Simulation summary

r²SCAN+rVV10 predicts that TiIn4N5 (I-4m2) has a near-Fermi-level density of states (DOS, window half-width ≈ 0.2 eV) of 0.225 states/eV per atom. SevenNet-l3i5 (machine-learned potential) predicts that La2InFeO6 (R-3) (remark: not the ground state; without LO-TO splitting) has a highest-frequency Γ mode without LO–TO splitting of 582 cm⁻¹. HSE predicts that TaMoAsP (Imm2) (remark: doubtful: it includes the strain energy of another functional's geometry) has a formation energy per atom of -0.70 eV per atom. GGA-PBEsol predicts that AlPt (P3m1) has an electron-phonon resistivity at 300 K of 18.0 μΩ cm. Experiment gives AlPt (cubic chiral B20 (FeSi type), P213) a resistivity of 51 μΩ cm (single crystal, 300 K, electrical transport).